First-principles data

compound	symmetry	system	theory	remark	result	experimental value
PbBr2	-	2D sheet, under an in-plane biaxial strain of +2.4%	PBEsol	-	CBM depth below vacuum 4.37 eV	-
Zr5C2N3	R-3m	-1.5% biaxial strain in the (0001) plane	PET-MAD-S 1.6 (machine-learned potential)	-	strain energy Es 7.887 meV atom⁻¹; mean biaxial stress (tension positive) -6.827 GPa	-
Zr5HfN6	Cm	(001) biaxial strain, ε = -0.8%	PET-MAD-S 1.6 (machine-learned potential)	-	strain energy Es 2.575 meV atom⁻¹; mean biaxial stress (tension positive) -4.332 GPa	-
AgHf2	I4/mmm	ε_biax = +3% in the (001) plane, all other strains zero	AM05	-	density of states within about 0.2 eV of the Fermi energy 0.422 states/eV per atom; mean Fermi velocity ⟨vF⟩ 4.355 10⁵ m/s; strain energy Es 29.92 meV atom⁻¹; mean biaxial stress (tension positive) 7.499 GPa	-
LaYO3	P3m1	-1% uniaxial strain along [0001]	PBEsol	-	strain energy Es 0.533 meV atom⁻¹; uniaxial stress (tension positive) -1.006 GPa	-
rock-salt NiO	-	-	PBE	not the ground state	net magnetization 0.89 Bohr magnetons per atom	-
ordered Sn0.5Ge0.5Se2	-	2D sheet	PBEsol	-	computed band gap Eg 0.23 eV	-
VTe2	-	sheet	PBEsol	doubtful	net magnetization 0.19 Bohr magnetons per atom	-
chalcopyrite ZnGeAs2	I-42d	-	PBEsol	-	mean atomic volume 22.4 A^3/atom	volume 22.40 Å³/atom (diffraction)
NaI	Fm-3m	(111) biaxial strain, ε = +0.5%	PBE0	-	computed band gap Eg 5.40 eV	unstrained NaI (Fm-3m): band gap 5.9 eV (300 K, Tl-activated scintillator)
Zn2MgO3	Imm2	+2% uniaxial strain parallel to [010]	PBE	-	mh* (harmonic average over directions) 0.675 m_0; strain energy Es 1.637 meV atom⁻¹; uniaxial stress (tension positive) 2.190 GPa	-
ordered PbSe0.5Te0.5	Pm	(010) biaxial strain, ε = -3%	GFN1-xTB (tight binding)	-	strain energy Es 21.67 meV atom⁻¹; mean biaxial stress (tension positive) -3.412 GPa	-
InP	P-6m2	-	MS2	-	density of states within about 0.2 eV of the Fermi energy 0.444 states/eV per atom; mean Fermi velocity ⟨vF⟩ 8.676 10⁵ m/s; energy relative to wurtzite 415.7 meV atom⁻¹	-
ZnCl2	R-3m	P = 1 GPa	PBE+D3(BJ)	-	static dielectric constant ε0 9.0	-
tetragonal Nb3Si	-	-	r²SCAN	-	formation energy per atom -0.48 eV atom⁻¹	-
Bi2Na2S3Se	Imm2	-	PBE	-	mh* (harmonic average over directions) 0.158 m_0	-
NbZr2HfO8	P-4m2	(001) biaxial strain, ε = -1.5%	PBE	-	a-axis lattice constant 3.546 Å; lattice parameter c 10.51 Å; density 7.311 g cm⁻³; mean distance to the closest neighbouring atom 2.050 Å; shortest bond length from Zr to its first coordination sphere 2.060 Å; longest Zr–neighbour distance in the first coordination sphere 2.061 Å	-
ordered W0.5Mo0.5S2	P-6m2	-	PBE+D3(BJ)	-	mean atomic volume 17.4 A^3/atom	-
MnP-type PtSi	-	[001], [100] shear strain component = +1.5%	CHGNet 0.3.0 (machine-learned potential)	-	strain energy Es 0.298 meV atom⁻¹; σ_shear 0.457 GPa	-
AlGaNAs	P3m1	under uniaxial strain of +4.5% in the [1-100] direction, other dimensions fixed	PBEsol	-	density of states within about 0.2 eV of the Fermi energy 0.134 states/eV per atom; uniaxial stress (tension positive) 4.635 GPa	-
hcp Cu	-	-	PBE	-	mean atomic volume 11.9 A^3/atom	Cu (Fm-3m): volume 11.81 Å³/atom (diffraction)
GaInS3	Cm	-	PET-MAD-S 1.6 (machine-learned potential)	doubtful: it relaxed to a cell whose proportions differ from the given one's by over 8%	mean atomic volume 21.8 A^3/atom	-
β-Al2Ca3N4	-	-2% uniaxial strain parallel to [001]	PBE	-	a-axis lattice constant 10.69 Å; lattice parameter b 8.327 Å; lattice parameter c 5.432 Å; density 3.165 g cm⁻³; mean distance to the closest neighbouring atom 2.088 Å; shortest bond length from Al to its first coordination sphere 1.893 Å	unstrained Al2Ca3N4 (monoclinic, first polymorph): density 3.097 g/cm³ (single crystal, calculated from X-ray cell)
Hf3Si3N8	C2	-	PBEsol	-	a-axis lattice constant 9.241 Å; lattice parameter b 7.334 Å; lattice parameter c 6.577 Å; density 7.537 g cm⁻³; mean distance to the closest neighbouring atom 1.798 Å; ∠(a, c) of the conventional cell 133.7 °	-